crystal	symmetry	system	experimental value	theory	remark	result
B20 OsSi	-	-	band gap = 0.34 eV (cubic)	DFT-LDA	-	computed direct band gap 0.560 eV
hexagonal LiBaP	P$\bar{6}$2m, #189	-	-	GGA-PBE	doubtful: it includes the strain energy of another functional's geometry	formation energy -0.87 eV atom⁻¹
orthorhombic CdZrNi$_{2}$In	Cmmm, #65	-0.5% uniaxial strain along [001]	-	r²SCAN	-	DOS within ~0.2 eV of E$_{F}$ 0.547 states/eV per atom
hexagonal Rb$_{3}$Bi	P6$_{3}$/mmc, #194	-	-	GGA-PBEsol	-	volume 47.8 A^3/atom
ScAg2Mg	Fm-3m	-3.6% biaxial strain in the (110) plane	-	GGA-PBE	-	DOS within ~0.2 eV of E$_{F}$ 0.699 states/eV per atom; average electron speed at the Fermi level 4.818 10⁵ m/s; strain energy 27.09 meV atom⁻¹; average of the two in-plane principal stresses (tension taken as positive) -6.634 GPa
trigonal ordered Mg$_{0.5}$Zn$_{0.5}$Se	P3m1, #156	P3m1 order with 25% unlike pairs	-	DFT-LDA	-	formation energy -0.93 eV atom⁻¹
TiNbN2	P-6m2	-	-	MACE-MPA-0 (machine-learned potential)	-	volume 10.4 A^3/atom
monoclinic Y$_{2}$HfTiO$_{7}$	Cm, #8	at 2.5 GPa	-	r²SCAN	doubtful	directionally averaged hole effective mass (harmonic mean) 3.303 m₀
Na3AlCSe	Ima2, orthorhombic	-2% biaxial strain in the (001) plane	-	GGA-PBEsol	-	average electron effective mass 0.17 m₀
orthorhombic Sr$_{3}$NbRu$_{2}$O$_{9}$	Cmmm, #65	-1% biaxial strain in the (001) plane	-	GGA-PBE	-	longest O–neighbour distance in the first coordination sphere 2.014 Å; strain perpendicular to the (001) plane 0.612 %
PbHfO3	P4mm	-	PbHfO3 (Pbam): volume = 14.10 Å³/atom (100 K, diffraction)	PET-OMAD-S (machine-learned potential)	-	volume 14.0 A^3/atom
SnSi3	Fmm2	-	-	GGA-PBEsol	-	unit-cell edge length a 4.015 Å; b-axis lattice constant 9.608 Å; lattice constant c 10.16 Å; ρ 3.439 g/cc; average distance from each atom to its closest neighbor 2.413 Å